Compound	Space group	Case	Method	Remark	Calculated band gap [eV]	expt.
Cd4Zn2S3Se3	P3m1	-	CAM-B3LYP	-	4.31	-
trigonal ZrVI₆	P3̄1m	-	HSE06+SOC	not the ground state	1.57	-
Al3PSb2	P3m1	-1.6% uniaxial strain along [0001]	LC-ωPBE	-	5.44	-
Pd6Ge2S	P-62m	-	hybrid DFT (HSE06)	-	0.00	-
trigonal ordered Mg₀.₅Zn₀.₅O	P3m1	-	SCAN	-	2.26	Mg0.5Zn0.5O (alloy): band gap = 4.5 eV (film)
triclinic MgBeSn₂P₂As₂	P1	-	DFT (LDA)	-	0.71	-
orthorhombic ScZr₄Tl	Cmmm	-	HSE12s	-	0.00	-
MgAgCu2	I-4m2	-	hybrid DFT (HSE06)	-	0.00	-
monoclinic SrCu₂Sn₂	C2/m	uniaxial [001] strain of +1%	r²SCAN+D3(BJ)	-	0.00	-
Ra4SrO5	I4/m	on the lattice of Ba4SrO5	DFT (r2SCAN)	-	2.23	-
monoclinic Ba₂SrAl₂As₄	C2/m	-	hybrid DFT (HSE06)	-	0.81	-
ScSBr	C2/m	-	rVV10	-	1.92	-
InAl2P3	I-4m2	+3% uniaxial strain along [001]	DFT-PBEsol	-	1.34	-
tetragonal Sc₂GaSi₂	P4/mbm	-	HISS	-	0.00	-
C40 chromium disilicide	P6₂22	15 GPa	LC-ωPBE	-	5.90	CrSi2 (P6222) at ambient pressure: band gap = 0.3 eV (approximate value)
triclinic CdPb₅S₂Se₄	P1	-	SCAN	-	0.79	-
orthorhombic W₂InGaO₈	Imm2	4.5 GPa	HSE12	-	0.00	-
tetragonal BaPt₂Zn₂	I4/mmm	-	vdW-DF3-opt2	-	0.00	-
rhombohedral CsYSTe	R3m	-	hybrid DFT (HSE06)	-	1.95	-
tetragonal MnPtNi₂	P4/mmm	-	DFT (LDA)	-	0.00	-
In5Sn	Cmmm	-	hybrid DFT (HSE06)	-	0.00	-
hexagonal bismuth thiobromide (BiSBr)	P6₃mc	-	DFT (LDA)	-	1.50	BiSBr (Pnma): band gap = 1.95 eV (experimental value quoted from Springer Materials)
orthorhombic Pb₃CdTe₄	Pmmm	(001) biaxial strain, ε = -2%	hybrid DFT (HSE06)	-	0.00	-
Al5P2Sb3	I-4m2	-	HSEsol	-	1.26	-
tetragonal Tl₂MnSnTe₄	I4̄2m	-	DFT (LDA)	-	0.47	-
FePd	I41/amd	+0.5% biaxial strain in the (001) plane	DFT (LDA)	-	0.00	-
hexagonal Ga₂C	P6₃/mmc	at the lattice parameters of Al₂C	hybrid DFT (HSE06)	-	0.35	-
wakefieldite (yttrium vanadate)	-	-	LC-ωPBE	-	9.88	band gap = 3.8 eV (zircon, single crystal, optical absorption and reflectance)
hexagonal V₄GePN₂	P6̄m2	-	DFT-PBEsol	-	0.00	-
monoclinic In₃Ga₄NAs₆	Cm	-	DFT-PBEsol	-	0.00	-
tetragonal LiCuGa₂Se₄	I4̄2m	-	sX-LDA	-	1.69	-
tetragonal LuLi₂GaS₄	I4̄	-	MVS	-	3.92	-